## rhombohedral Cs₄RbCuSb₂ (space group R-3m, no. 166)
HSE06 hybrid DFT results
volume: 45 Å³/atom

## rhombohedral CsSnF₃ (space group R3c, no. 161)
DFT-LDA results
volume: 20 Å³/atom
experiment: CsSnF3 (P21/c): volume 22.72 Å³/atom (296 K, diffraction)

## orthorhombic Mg₃MnO₄ (space group Cmmm, no. 65)
MACE-MPA-0 (machine-learned potential) results
remark: not the ground state
bulk modulus: 152 GPa

## tetragonal BeK₂F₄ (space group I-42m, no. 121)
r2SCAN meta-GGA results
formation energy: -3.2 eV/atom

## B1 CdS
GW (G0W0@PBE) results
calculated band gap: 1.0 eV
experiment: CdS (hexagonal, P63mc): band gap 2.42 eV

## hexagonal Ga₂Se₃ (space group P6₁, no. 169), (10-10) in-plane biaxial strain of +1%, no out-of-plane cell relaxation
r2SCAN meta-GGA results
calculated smallest direct gap: 1.370 eV
experiment: unstrained Ga2Se3 (α, sphalerite, F-43m): smallest direct gap 2.1 eV

## BaCaSeTe (space group R3m)
r2SCAN meta-GGA results
hole mass (harmonic mean over directions): 0.467 m_e

## tetragonal CoCuO₄ (space group I4₁md, no. 109)
r2SCAN meta-GGA results
volume: 9 Å³/atom

## Pt2Sn3 (space group P21/m)
r2SCAN meta-GGA results
lattice constant a: 6.590 Å
lattice constant b: 3.954 Å
lattice constant c: 8.791 Å
density: 10.85 g/cm³
mean distance to the nearest neighbour: 2.676 Å
β of the conventional cell: 94.12 °

## tetragonal CoAuSn (space group I4/mmm, no. 139)
OFR2 results
density of states within about 0.2 eV of the Fermi level: 0.775 states/eV per atom

## rhombohedral BaGa₂B₂O₇ (space group R32, no. 155)
MACE-MPA-0 (machine-learned potential) results
lowest optical phonon at the zone centre (negative if imaginary): -97.40 cm⁻¹

## orthorhombic U₃O₈ (space group Cmmm, no. 65)
PBEsol+SOC results
remark: doubtful
magnetic moment: 0.1 μB/atom

## scheelite-type KTcO₄ (space group I4₁/a, no. 88), (001)-plane biaxial strain: +1.6%
DFT (PBEsol) results
strain normal to the (001) plane: -1.421 %

## CrCo3 (space group Pmmm)
DFT (PBEsol) results
lowest optical phonon at the zone centre (negative if imaginary): 157.4 cm⁻¹

## orthorhombic Ag₂CuAsS₄ (space group Ama2, no. 40)
DFT (PBEsol) results
calculated band gap: 0.0 eV

## trigonal NbSn₂Se₂Te₄ (space group P3m1, no. 156)
DFT-LDA results
density of states within about 0.2 eV of the Fermi level: 0.766 states/eV per atom

## rhombohedral CaPdGaGe (space group R3m, no. 160)
PET-MAD-S 1.6 (machine-learned potential) results
remark: without LO-TO splitting
highest zone-center phonon: 230 cm-1

## Cr4AuGeC2 (space group P-6m2)
r2SCAN meta-GGA results
remark: without LO-TO splitting
highest zone-center phonon: 680 cm-1

## baddeleyite-type TiO₂
r2SCAN meta-GGA results
elastic Debye temperature: 725.3 K
experiment: TiO2 (tetragonal): Debye temperature 760 K (single crystal)

## monoclinic SnMoSe₄ (space group Cm, no. 8), at a pressure of 8 GPa
DFT-LDA results
volume: 19 Å³/atom

## monoclinic InBNP (space group C2/m, no. 12)
r2SCAN+rVV10 results
mean distance from the In site to its 2 nearest neighbours: 2.114 Å

## InGaPSb (space group R3m), -3% uniaxial strain along [11-20]
r2SCAN meta-GGA results
energy relative to the unstrained cell: 6.080 meV/atom
uniaxial stress, positive in tension: -2.150 GPa

## PdAl (space group Cmcm), on the lattice of AuAl
r2SCAN meta-GGA results
mean distance to the nearest neighbour: 2.608 Å
mean distance from the Pd site to its 11 nearest neighbours: 2.843 Å

## monoclinic Pt₂NiAgCo₈ (space group P2/m, no. 10), -2% uniaxial deformation along [010]
r2SCAN meta-GGA results
density of states within about 0.4 eV of the Fermi level: 0.708 states/eV per atom
spin polarisation near the Fermi level: -62.67 %
largest spin moment on one atom: 2.117 μB
energy relative to the unstrained cell: 0.978 meV/atom
uniaxial stress, positive in tension: -1.244 GPa